First-principles data

Formula, Space group, System, Functional, Remark, Result, experiment
Cs2H2Te, C2/c, +1% biaxial strain in the (010) plane, PBEsol, -, calculated energy gap 2.7 eV, -
CoCu3, Cmcm, spins 90° spiral, PBEsol, -, average nearest-neighbour interatomic distance 2.438 Å, -
face-centered cubic Ar, -, -, vdW-DF-cx, -, atomic volume 43 Å³ per atom, -
wurtz-kesterite Cu2ZnSiS4, -, -4.5% (001) biaxial strain, CAM-B3LYP, -, calculated energy gap 5.9 eV, "unstrained Cu2ZnSiS4 (orthorhombic, wurtzite-derived, Pmn21): band gap 3.25 eV"
NbVS2Se2, "P-3m1, trigonal", -, rVV10, -, Young's modulus (Voigt–Reuss–Hill average) 66.08 GPa; elastic tensor component C11 122.7 GPa; elastic tensor component C12 22.97 GPa; elastic tensor component C13 17.16 GPa; elastic tensor component C33 51.24 GPa; elastic tensor component C44 14.14 GPa, -
UFeS3, Cmcm, -, LDA, -, atomic volume 15 Å³ per atom, -
tantalum tungsten molybdenum selenide (Ta2WMoSe8), "P-6m2, hexagonal", uniaxially strained by -0.8% along [11-20], SOGGA, -, average DOS within approximately ±0.4 eV of the Fermi level 0.366 states/eV per atom, -
zirconium telluride (Zr5Te4), "I4/m, tetragonal", uniaxially strained by +3% along [100], WC, -, average DOS within approximately ±0.2 eV of the Fermi level 0.656 states/eV per atom, -
PbHgSSe, P2/m, -, r2SCAN, -, mass per unit volume 8.555 g/cm^3; average nearest-neighbour interatomic distance 2.898 Å; lattice parameter a 7.166 Å; lattice parameter b 4.155 Å; unit cell dimension c 7.167 Å; lattice angle β of the conventional cell 109.3 °, -
intermetallic Nb6FeBi2, "P-62m, hexagonal", "-4.5% biaxial strain parallel to (11-20), zero out-of-plane strain", MS-B86bl, -, average DOS within approximately ±0.2 eV of the Fermi level 0.649 states/eV per atom, -
MgTa2S4, Imm2, at 12 GPa, HSE06, -, calculated smallest direct gap 0.914 eV, -
C4H4GaI3N2, P-1, "-3.6% biaxial strain in the (010) plane, other dimensions held", HSE06+D3(BJ), doubtful, conduction-band effective mass 4.11 m_e, -
Mn2Zr2CSn2, "I4/mmm, tetragonal", -, PBEsol, -, mass per unit volume 7.657 g/cm^3; average nearest-neighbour interatomic distance 2.311 Å; lattice parameter a 4.054 Å; unit cell dimension c 14.29 Å; average Sn-site bond length (9 nearest neighbors) 2.851 Å, -
sodium titanium chloride (NaTi2Cl6), "P-31m, trigonal", -, PBEsol, doubtful: it relaxed to a cell whose proportions differ from the given one's by over 8%; without LO-TO splitting, maximum zone-center phonon frequency (no LO-TO splitting) 348 cm⁻¹, -
GaAlPAs, Pmm2, -2% biaxial strain in the (001) plane, GFN1-xTB (tight binding), -, strain-induced change in total energy 5.653 meV atom⁻¹; mean in-plane normal stress in the tension-positive convention -2.107 GPa, -
sodium cadmium fluoride (NaCdF3), "Pm-3m, cubic", -, HSE06, -, mass per unit volume 3.771 g/cm^3; average nearest-neighbour interatomic distance 2.378 Å; lattice parameter a 4.392 Å; average Na-site bond length (12 nearest neighbors) 3.106 Å, -
CdS, P63mc, -, HSE06@PBE, -, calculated energy gap 2.1 eV, CdS (F-43m): band gap 2.5 eV
HfFeBC, "P4/nmm, tetragonal", +1.5% (001) biaxial strain, PET-OMat-S (machine-learned potential), not the ground state, strain-induced change in total energy 6.996 meV atom⁻¹; mean in-plane normal stress in the tension-positive convention 6.798 GPa, -
niobium titanium tantalum carbide (Nb2TiTaC4), "P3m1, trigonal", -, r2SCAN, -, mass per unit volume 7.522 g/cm^3; average nearest-neighbour interatomic distance 2.105 Å; lattice parameter a 3.646 Å; unit cell dimension c 8.874 Å; average Ta-site bond length (4 nearest neighbors) 2.125 Å, -
copper gallium aluminum selenide (Cu2GaAlSe4), "Aem2, orthorhombic", -, r2SCAN, -, atomic volume 22 Å³ per atom, -
TiSHCl, "R3m, rhombohedral", -, RPA@r2SCAN, -, ΔH_f -1.2 eV atom⁻¹, -
intermetallic Fe2Co2Al, "R-3m, rhombohedral", -, PBEsol+DMFT, -, highest long-lived on-site d-electron moment in the paramagnetic (PM) phase 2.060 μ_B; largest instantaneous d-electron local moment 2.458 μ_B, -
YAuTe2, R-3m, -, HISS, -, calculated energy gap 1.0 eV, -
Cs2GeCl2At2, "I4/mmm, tetragonal", using the Cs2SnCl2At2 cell parameters, SCAN, -, conduction-band effective mass 0.34 m_e, -
intermetallic ZnCu7, "Fm-3m, cubic", -, SevenNet-0 (machine-learned potential), -, ΔH_f 0.0 eV atom⁻¹, -
Zr8SiC3, "R-3m, rhombohedral", pressure: 4 GPa, AM05, -, calculated energy gap 0.0 eV, -
Ti6CSb, R-3, -, HSE06, -, calculated energy gap 0.0 eV, -
intermetallic CuZn7, "R-3m, rhombohedral", -, MACE-MPA-0 (machine-learned potential), doubtful, ΔH_f 0.0 eV atom⁻¹, -
intermetallic MnAg2, "C2/m, monoclinic", +1% (010) biaxial strain, PBEsol, -, lattice parameter a 9.089 Å; lattice parameter b 3.871 Å; unit cell dimension c 5.716 Å; mass per unit volume 9.428 g/cm^3; average nearest-neighbour interatomic distance 2.761 Å; distance from silver to the closest atom in its first coordination shell 2.789 Å, -
Heusler MnCo2Ge, -, -1.6% (001) biaxial strain, PBEsol+DMFT, -, calculated energy gap 0.0 eV, "unstrained MnCo2Ge (L21 Heusler, Fm-3m): band gap 0 eV (metallic, no gap)"
hafnium zirconium molybdenum selenide (HfZrMoSe6), "P312, trigonal", -, rev-vdW-DF2, -, magnetization M 0.1 μ_B/atom, -
intermetallic Co2PtNi3, "P3m1, trigonal", -3.6% (0001) biaxial strain, TASK, -, average DOS within approximately ±0.2 eV of the Fermi level 0.965 states/eV per atom; spin polarization ratio near the Fermi energy -75.24 %; maximum atom-resolved spin moment 1.974 μ_B, -